ScLi2CsO3 (Ama2) was studied in DFT-r2SCAN, where its magnetic moment per atom equals 0.00 Bohr magnetons per atom. Zr16Cu7N16Se12 (R3m) was studied in DFT-r2SCAN, where its cell volume per atom equals 15.5 Å³ per atom. Within RPBE, the (101) surface of Sc2CoNi2Si (Amm2) is found to have a RPBE-calculated nitrogen adsorption energy ΔE_N* of -1.21 eV. Experimentally, ZnO (P63mc) has a hole mass of 0.59 m_e (overall value). ZnO (F-43m) was studied in r2SCAN+rVV10, where its hole effective mass in the lightest direction equals 1.56 m_e, its largest principal effective mass of holes equals 1.56 m_e, its depth of the highest opposite-spin valence state below the valence band maximum equals 0.00 eV and its energy separation between the highest and second-highest valence bands at the VBM k-point equals 0.00 eV. Within DFT-r2SCAN, W7Ge2 (I4/mmm) is found to have an E_form of 0.05 eV/atom. HfSm2N3 (C2/c) was studied in DFT-r2SCAN, where its volumetric mass density equals 10.04 g/cm³, its decomposition energy (negative if stable) equals 42 meV/atom and its density of states at the Fermi level equals 0.18 per eV per atom. The (10-1) surface of Ir28Zn28B (C2/m) was studied in RPBE, where its energy of adsorption of OH (GGA-RPBE) equals -0.77 eV, its RPBE-calculated chlorine adsorption energy ΔE_Cl* equals -1.52 eV and its Cl adsorption energy minus OH adsorption energy (RPBE) equals -0.74 eV. MnCo6Al5 (Cmmm) was studied in r2SCAN, from the Fermi surface, where its mean plasma frequency equals 2.92 eV. Within DFT-HSE06, ordered Sn0.75Ge0.25S2 (P-4) is found to have a calculated band-gap energy of 2.96 eV. Within rev-vdW-DF2, GaPtSe3 (P-3m1) is found to have a magnetic moment per atom of 0.00 Bohr magnetons per atom. Within r2SCAN+U, WYO4 (Cmmm) is found to have a largest atom-resolved magnetic moment of 0.44 Bohr magnetons, a μ_0M_s of 0.00 T and an energy change from FM to the most stable non-FM ordering of -1 meV per magnetic atom. Within rev-vdW-DF2, LiSbS2 (Pnma) is found to have a cell volume per atom of 22.1 Å³ per atom. Sc2Au3YO6 (P63/mcm) was studied in the study of doping limits (r2SCAN, against HSE06's band edges), where its VBM-referenced Fermi energy at the hole-doping limit equals -0.84 eV and its n-type pinning energy below the CBM equals 1.97 eV. GeTa2Te2 (R-3m) was studied in a learned potential, on a structure that the potential relaxed and DFT didn't, where its volume of the MLFF-optimized structure without DFT optimization equals 23.11 Å³ per atom, its MLIP formation energy (MLIP-relaxed structure, no DFT relaxation) equals -0.233 eV/atom and its MLIP energy above competing phases (MLIP-relaxed structure, no DFT relaxation) equals 232 meV/atom. Within r2SCAN+rVV10, Pr22Ca3C8Br40 (P-1) is found to have a compression modulus of 28 GPa. As measured, SrSO4 (Pnma) has a volume of 12.83 Å³/atom (diffraction). SrSO4 (Ia-3d) was studied in DFT-PBEsol, where its cell volume per atom equals 14.1 Å³ per atom. ZnLa2O4 (P42/ncm) was studied in r2SCAN+U, where its shear modulus μ equals 52 GPa and its Young's modulus (Y) equals 138 GPa. Within DFT-r2SCAN, InGa3N4 (Pmn21) is found to have an ε_elec from r2SCAN of 5.95. TaSb (Fm-3m) (no spin) was studied in r2SCAN+rVV10, where its cell volume per atom equals 22.0 Å³ per atom. ScAgSr4Te2O12 (P-1) was studied in DFT-r2SCAN, where its magnetic moment per atom equals 0.00 Bohr magnetons per atom. Within DFT-r2SCAN, ScTlO2 (R-3m) is found to have a cell volume per atom of 14.6 Å³ per atom. The point defect H(i) in Be4CdTe5 (C2) was studied in the study of a defect (r2SCAN+rVV10, against HSE06's band edges), where its E_form (mid-gap Fermi level, growth conditions favoring the defect) equals 1.51 eV. La3SiTe2 (C2/c) was studied in r2SCAN+rVV10, where its magnetic moment per atom equals 0.00 Bohr magnetons per atom. IrMo (Pmma) was studied in DFT-r2SCAN, where its magnetic moment per atom equals 0.00 Bohr magnetons per atom.